{"formula": "CaB6", "sg": "Pm-3m", "xc": "LDA", "remark": "doubtful: it includes the strain energy of another functional's geometry", "E_form [eV atom⁻¹]": -0.39, "lab value": "formation enthalpy = -28.6 kcal/mol (298 K)"}
{"formula": "Cs2HfCl6", "sg": "Fm-3m", "case": "(111) surface, 11.9 Å film", "xc": "optB88-vdW", "CBM depth below vacuum [eV]": 2.72}
{"formula": "quartz (SiO2)", "sg": "P3121, trigonal", "case": "boron-on-silicon substitution, site fraction 1/9", "xc": "PBEsol", "substitutional energy [eV]": 4.16}
{"formula": "beta-CdIn2Se4", "sg": "I-4, tetragonal", "xc": "PBEsol", "cell length a [Å]": 5.848, "c [Å]": 11.55, "mass per unit volume [g/cm^3]": 5.534, "nearest-neighbor distance averaged over all atoms [Å]": 2.610, "mean In–neighbor distance (4 nearest neighbors) [Å]": 2.606, "lab value": "a = 5.81, c = 11.62 Å (β), density = 5.54 g/cm³ (β)"}
{"formula": "NbSn2S6", "sg": "P-3m1, trigonal", "case": "indium-on-tin substitution, x_In = 25%", "xc": "LDA (VWN)", "mean density of states in a window of roughly ±0.4 eV centred on E_F [states/eV per atom]": 0.377}
{"formula": "B1 InN (001)", "case": "11.8 Å thick layer", "xc": "rSCAN", "remark": "doubtful", "mean density of states in a window of roughly ±0.2 eV centred on E_F [states/eV per atom]": 0.042}
{"formula": "Ba3Al2Si2", "sg": "Immm", "case": "(010) surface, 5.0 Å film", "xc": "r2SCAN", "remark": "doubtful: it includes the strain energy of another functional's geometry", "surface energy per unit area [J/m2]": 0.65}
{"formula": "SnPtS2Se2", "sg": "C2/m, monoclinic", "xc": "PBE", "remark": "doubtful: it includes the strain energy of another functional's geometry", "E_form [eV atom⁻¹]": -0.32}
{"formula": "ZnIn3Se3S", "sg": "Pm-3m, cubic", "xc": "PET-OMat-S (machine-learned potential)", "remark": "doubtful: the cell and its end members may not have kept one structure", "mixing enthalpy with respect to Pm-3m In4Se3S and Pm-3m Zn4Se3S [meV atom⁻¹]": 2.014}
{"formula": "ordered Zr0.5Ti0.5N (11-20)", "sg": "R-3m, rhombohedral", "case": "9.3 Å thick layer", "xc": "LDA", "E_vac − E_F [eV]": 3.06}
{"formula": "TiTaCo8Cu2", "sg": "R3m, rhombohedral", "xc": "PBE", "remark": "doubtful: it includes the strain energy of another functional's geometry", "E_form [eV atom⁻¹]": -0.07}
{"formula": "CsW3O9", "sg": "P6/mmm", "xc": "PBEsol", "cell length a [Å]": 7.423, "c [Å]": 3.826}
{"formula": "SnGe2Sb6Te12", "case": "atomically thin sheet", "xc": "HSE06@PBE", "computed bandgap energy [eV]": 1.04}
{"formula": "cubic GaP", "case": "neutral vacant gallium site, 32-atom cell, Ga-rich growth conditions", "xc": "RPBE", "remark": "doubtful: it includes the strain energy of another functional's geometry", "formation enthalpy [eV]": 3.84}
{"formula": "Rh2O3(II)-type In2O3", "xc": "r2SCAN", "cell length a [Å]": 7.975, "b lattice parameter [Å]": 5.516, "c [Å]": 5.611, "lab value": "a = 7.929, b = 5.482, c = 5.59 Å (powder, on the paper's own axes)"}
{"formula": "diamond cubic Si", "sg": "Fd-3m, cubic", "xc": "Tersoff (force field)", "volume per atom [Å³ per atom]": 20.0, "lab value": "volume = 20.02 Å³/atom (diffraction)"}